At the r2SCAN+rVV10 level, Co2ZrSe3 (R-3m) shows a magnetic moment per atom of 0.00 μ_B/atom.

According to PET-MAD, harmonic, on a structure that the potential relaxed and DFT didn't, CaAuGaO4 (Pnna) has a lowest Γ-point optical phonon frequency from a machine-learned potential (negative if imaginary) of -115 cm^-1, a highest zone-centre mode wavenumber from an ML force field neglecting LO/TO splitting of 662 cm^-1, a lowest cell-doubling zone-boundary phonon frequency (MLIP, imaginary modes shown as negative) of -92 cm^-1, a largest imaginary phonon frequency from a machine-learning potential (given as negative, 0 if none) of -115 cm^-1 and a maximum phonon frequency (machine-learning potential) of 676 cm^-1.

At the r2SCAN+U level, FeO (Pm-3m) shows a volume of 11.0 Å^3/atom. In the lab, FeO (R-3m) shows a volume of 10.05 Å³/atom (10 K, diffraction).

At the r2SCAN level, A15 Nb3Cr shows a volume of 17.2 Å^3/atom.

According to HSE06, PbFe2O4 (I-4) has a calculated band gap of 3.56 eV.

According to r2SCAN+U, CaMnAl2O6 (P2_12_12_1) has a crystallographic density D_x of 4.16 g cm⁻³ and a decomposition energy (negative if stable) of 10 meV/atom.

At the r2SCAN+U level, Sr2NiIrO6 (C2/m) shows an energy change from FM to the most stable non-FM ordering of -13 meV per magnetic atom.

At the r2SCAN level, YSc4N5 (P6_3/mmc) shows a calculated band gap of 0.31 eV.